DFT results

PET-OMAD-S (machine-learned potential) gives Ba2AuSbTe4 [Pmmm, #47] an energy of formation of -0.6 eV/atom.
Stillinger-Weber (force field) gives a sheet of WMoS4 (-0.75% uniaxial strain in its plane, at right angles to a shortest lattice vector) an energy relative to the unstrained cell of 0.548 meV/atom and a uniaxial stress, positive in tension of -0.832 N/m.
HSE06@PBE predicts that ordered In0.5Ga0.5S [P63mc, #186] has a theoretical band gap of 1.8 eV.
LDA predicts that W3Mo5 [Cmm2] (+3.6% uniaxial strain along [100], other dimensions held) has a density of states within about 0.2 eV of the Fermi level of 0.646 states/eV per atom.
LDA gives MoSSe [P-6m2, #187] (-1.5% [11-20] uniaxial strain) a volume of 18 Å³/atom.
GGA-PBEsol predicts that CaPbZrTiO6 [Pm, #6] ((010)-plane biaxial strain: +3%, cell clamped out of plane) (remark: doubtful) has a hole mass (harmonic mean over directions) of 1.627 m_e.
GGA-PBEsol gives AlB2-type TiB2 [P6/mmm, #191] (P = 12 GPa) a change in volume of -4.118 %.
PBE+rVV10L predicts that Pb2TiRuO6 [I4/m, #87] has a density of states within about 0.2 eV of the Fermi level of 0.590 states/eV per atom.
PET-MAD-S 1.6 (machine-learned potential) gives LiBiH6 [R-3, #148] a bulk modulus of 6 GPa.
GGA-PBE gives RuCo11 [Pmm2, #25] (biaxially strained by -2% in the (001) plane) a density of states within about 0.4 eV of the Fermi level of 1.089 states/eV per atom, a spin polarisation near the Fermi level of -31.54 %, a largest spin moment on one atom of 1.693 μB, an energy relative to the unstrained cell of 11.11 meV/atom and a mean in-plane stress, positive in tension of -8.415 GPa.
LDA predicts that ordered Mg0.5Zn0.5O [P3m1, #156] has a mean electron mass of 0.28 m_e.
r²SCAN predicts that KAsTe2 [P4/mbm, #127] has a density of states within about 0.2 eV of the Fermi level of 0.633 states/eV per atom.
GGA-PBE gives ordered Hf0.5Zr0.25Ti0.25N [P2/m, #10] a density of states within about 0.2 eV of the Fermi level of 0.392 states/eV per atom.
GGA-PBEsol predicts that MgCu2-type SrAl2 [Fd-3m] has a volume of 23 Å³/atom.
SCAN predicts that NaBiZr2O6 [Fm-3m, #225] (remark: doubtful: it includes the strain energy of another functional's geometry) has an energy of formation of -2.6 eV/atom.
GGA-PBEsol predicts that Sn2GeSeTe2 [P3m1] has an elastic constant C33 of 56.34 GPa, an elastic constant C44 of 35.25 GPa, a Poisson's ratio (Hill average) of 0.244, a longitudinal speed of sound in a polycrystal of 3.533 km/s, a transverse speed of sound in a polycrystal of 2.057 km/s and an elastic Debye temperature of 224.2 K.
rev-vdW-DF2 predicts that ordered Al0.5In0.5N [Pmma, #51] has a density of 4.158 g/cm³, a mean distance to the nearest neighbour of 1.868 Å, a lattice constant a of 6.995 Å, a lattice constant b of 3.280 Å, a lattice constant c of 5.910 Å and a mean distance from the In site to its 3 nearest neighbours of 2.051 Å.
GGA-PBE predicts that TaNbO5 [Pm, #6] ((010)-plane biaxial strain: +2.4%, cell clamped out of plane) has an energy relative to the unstrained cell of 21.66 meV/atom and a mean in-plane stress, positive in tension of 9.448 GPa.
r2SCAN+D3(BJ) predicts that ordered WSe1.75Te0.25 [Pm, #6] (biaxially strained by -0.8% in the (001) plane) has an energy relative to the unstrained cell of 2.022 meV/atom and a mean in-plane stress, positive in tension of -1.874 GPa.
MACE-MPA-0 (machine-learned potential) predicts that cubic NaTaO3 (P = 16 GPa) has a volume of 12 Å³/atom. Experiment gives NaTaO3 (Pm-3m) at ambient pressure a volume of 12.15 Å³/atom (diffraction).
LDA predicts that zinc-blende MgO has a density of 2.890 g/cm³, a mean distance to the nearest neighbour of 1.959 Å, a lattice constant a of 4.524 Å and a mean distance from the Mg site to its 4 nearest neighbours of 1.959 Å. In experiments on MgO (rock salt, Fm-3m), the density is 3.584 g/cm³ (298 K, X-ray density).
GLLB-SC predicts that tetragonal WO3 [P4/nmm, #129] (+4.5% shear, axes [001] and [110]) (remark: doubtful) has a mean electron mass of 0.37 m_e. Measurements on unstrained WO3 (P21/c) find an electron mass of 0.9 m_e (298 K, approximate value).
PBE0@PBE gives InGa2N3 [R3, #146] (biaxially strained by -2.4% in the (0001) plane) a theoretical band gap of 2.4 eV.
r²SCAN predicts that VNiI2F [C2/m] has a largest spin moment on one atom of 2.088 μB.